compound & symmetry & case & method & remark & result & expt. \\
\hline
ordered AlP$_{0.6}$As$_{0.4}$ & R3m & - & PET-OMat-S (machine-learned potential) & - & mean atomic volume 21.9 Å^3/atom & - \\
double perovskite Ba$_2$YSbO$_6$ & - & - & PET-OMAD-S (machine-learned potential) & - & softest optical mode frequency at q = 0 (negative if unstable) -47.36 cm⁻¹ & - \\
intermetallic Mo$_2$CrMn$_3$ & R$\bar{3}$m & - & vdW-DF-cx & - & formation energy -0.05 eV per atom & - \\
TaWV2S8 & Pmm2 & +1.6% biaxial strain in the (010) plane & rVV10 & - & magnetic moment per atom 0.15 Bohr magnetons per atom & - \\
yttrium bismuth telluride (Y$_2$BiTe) & R$\bar{3}$m & - & DFT-PBEsol & without LO-TO splitting & highest Γ-point phonon frequency 167 cm⁻¹ & - \\
PtSeSO$_8$ & Cm & -1.6% biaxial strain in the (010) plane & rVV10 & - & softest optical mode frequency at q = 0 (negative if unstable) 67.66 cm⁻¹ & - \\
intermetallic IrNi & R$\bar{3}$m & - & DFT (LDA) & - & ρλ figure of merit for basal-plane transport 4.324 10⁻¹⁶ Ω m²; c-axis resistivity–mean free path product 3.854 10⁻¹⁶ Ω m² & - \\
nickel boride (Ni$_2$B) & I4/mcm & +2.4% uniaxial strain along [001] & DFT-HSE06 & - & mean atomic volume 8.6 Å^3/atom & unstrained Ni2B (I4/mcm): volume = 8.82 Å³/atom (diffraction) \\
iron platinum rhodium germanide (FePtRhGe) & F$\bar{4}$3m & - & SevenNet-0 (machine-learned potential) & - & formation energy -0.30 eV per atom & - \\
calcium manganese phosphide (CaMn$_2$P$_2$) & P$\bar{3}$m1 & +1.5% uniaxial strain along [0001] & TPSS & - & calculated band gap E$_g$ 0.00 eV & - \\
In5PBi2Sb2 & R3m & - & MACE-MPA-0 (machine-learned potential) & - & formation energy -0.04 eV per atom & - \\
Se$_2$I & C2/m & - & r²SCAN+D3(BJ) & - & formation energy -0.07 eV per atom & - \\